Calculated properties

ZrSiO4 (space group I41/amd)
functional: r²SCAN
volume: 11 Å³ per atom
lab value: volume 10.91 Å³/atom (diffraction)

orthorhombic YMg₃Ga₂ (space group No. 71)
functional: r²SCAN
volume: 22 Å³ per atom

tetragonal LaInO (space group No. 129)
functional: r²SCAN
volume: 25 Å³ per atom

monoclinic EuOsSi₂ (space group No. 11)
functional: r²SCAN
volume: 19 Å³ per atom

orthorhombic CuGe (space group No. 74)
functional: r²SCAN
volume: 15 Å³ per atom

orthorhombic ZrRuGe (space group No. 46)
functional: r²SCAN
volume: 16 Å³ per atom

monoclinic La₂CrO₆ (space group No. 15)
functional: r2SCAN+rVV10
volume: 14 Å³ per atom
lab value: volume 14.26 Å³/atom (diffraction)

trigonal Hf₆N (space group No. 162)
functional: r²SCAN
volume: 20 Å³ per atom

monoclinic Mg₃Co₂Ga₇ (space group No. 15)
functional: r²SCAN
volume: 16 Å³ per atom

tetragonal HfTa₂N (space group No. 129)
functional: r²SCAN
volume: 15 Å³ per atom

hexagonal GaAsO₄ (space group No. 180)
functional: r²SCAN
volume: 17 Å³ per atom
lab value: GaAsO4 (P3121): volume 13.63 Å³/atom (293 K, diffraction)

L12 LiAl₃
functional: r²SCAN
volume: 16 Å³ per atom

L12 DyAl₃
functional: r²SCAN
volume: 19 Å³ per atom

tetragonal Pd₆As (space group No. 123)
functional: r²SCAN
volume: 16 Å³ per atom

tetragonal ordered Mg₀.₅Zn₀.₅S (space group No. 115)
functional: r²SCAN
volume: 21 Å³ per atom

tetragonal LiCu₃ (space group No. 139)
functional: r²SCAN
volume: 12 Å³ per atom